Simulation summary

crystal & symmetry & theory & computed energy gap [eV] & experimental value \\
\hline
PbFeO$_2$F & Imma, No. 74 & DFT (r2SCAN) & 1.2 & - \\
alpha-cristobalite GaPO$_4$ & - & hybrid DFT (HSE06) & 6.6 & GaPO4 (P3121): band gap = 7.1 eV \\
LiLaTiO4 & P4/nmm & DFT (r2SCAN) & 2.8 & - \\
FeIrGe & F$\bar{4}$3m, No. 216 & DFT-PBE & 0.0 & - \\